Simulation summary

We ran mTASK on MnSbO2I [P21/m] (remark: not the ground state) and found that its hole mass (harmonic mean over directions) is 0.932 m_e and its largest spin moment on one atom is 4.629 μB.
When Hf4PdZn [No. 65] is calculated with DFT-r2SCAN, the volume is 19.4 Å³ per atom.
Measurements on unstrained Ca3SiO (Imma) find a band gap of 0.87 eV (powder, diffuse reflectance). We ran SCAN0 on Ca3SiO [No. 74] ((001) in-plane biaxial strain of -1%) and found that its calculated smallest direct gap is 1.240 eV.
When Rh4As4SO3 [No. 8] is calculated with DFT-PBEsol, the energy of formation is -0.73 eV per atom.
Experimentally, unstrained GaSe (hexagonal layered (beta), P63/mmc) has a highest zone-centre phonon of 306.4 cm⁻¹ (single crystal, Raman scattering). We ran PET-OMat-S+D3(BJ) (machine-learned potential) on beta-GaSe [P63/mmc] (+2% biaxial strain in the (10-10) plane) (remark: without LO-TO splitting) and found that its top optical phonon is 295 cm⁻¹.
When ZnCd3SSe2Te [No. 8] (uniaxial strain ∥ [010]: +1%) is calculated with DFT-r2SCAN, the lowest optical phonon at the zone centre (negative if imaginary) is 33.11 cm⁻¹.
When Ba2Sc2Ag2S4TeSe [Amm2] is calculated with vdW-DF (remark: doubtful: it includes the strain energy of another functional's geometry), the energy of formation is -1.56 eV per atom.
We ran rev-vdW-DF2 on ZrAgGa [No. 38] and found that its density of states within about 0.4 eV of the Fermi level is 0.643 states/eV per atom.
We ran DFT-r2SCAN on ZnIn2SnN4 [No. 82] and found that its lattice constant a is 4.886 Å, its lattice constant c is 9.728 Å, its density is 6.718 g/cm³, its mean distance to the nearest neighbour is 2.086 Å, its shortest distance from Zn to its first shell of neighbours is 2.058 Å and its longest distance from Zn to its first shell of neighbours is 2.058 Å.
When unstrained TiPd3 (Pm-3m) is measured, the volume is 13.94 Å³/atom (diffraction). When L12 TiPd3 [No. 221] (uniaxial strain ∥ [111]: +1.5%) is calculated with DFT-r2SCAN, the volume is 14.9 Å³ per atom.
We ran DFT-PBEsol on CaLaIr [No. 107] and found that its shear modulus (Hill average) is 18.17 GPa, its Young's modulus (Hill average) is 47.43 GPa, its elastic constant C11 is 92.51 GPa, its elastic constant C12 is 30.92 GPa, its elastic constant C13 is 21.49 GPa and its elastic constant C33 is 50.56 GPa.
In experiments on PdSn (Pnma), the volume is 18.74 Å³/atom (diffraction). When PdSn [P63/mmc] is calculated with DFT-r2SCAN, the volume is 20.1 Å³ per atom.
In experiments on La2O3 (C-form, Ia-3), the optical gap is 5.6 eV (film, onset of strong absorption, UV absorption edge). We ran DFT-r2SCAN on La2O3 [No. 167] and found that its calculated smallest direct gap is 4.488 eV.
When ZrRuRhZn [No. 47] is calculated with rev-vdW-DF2, the density of states within about 0.2 eV of the Fermi level is 0.584 states/eV per atom and the mean Fermi velocity is 3.849 10⁵ m/s.
We ran SCAN+rVV10 on RbCsMgBrCl3 [No. 107] ((001) in-plane biaxial strain of +3%) and found that its energy relative to the unstrained cell is 7.498 meV/atom and its mean in-plane stress, positive in tension is 1.319 GPa.
When Cs2YAgBr6 [No. 225] is calculated with DFT-PBEsol, the energy of formation is -1.71 eV per atom.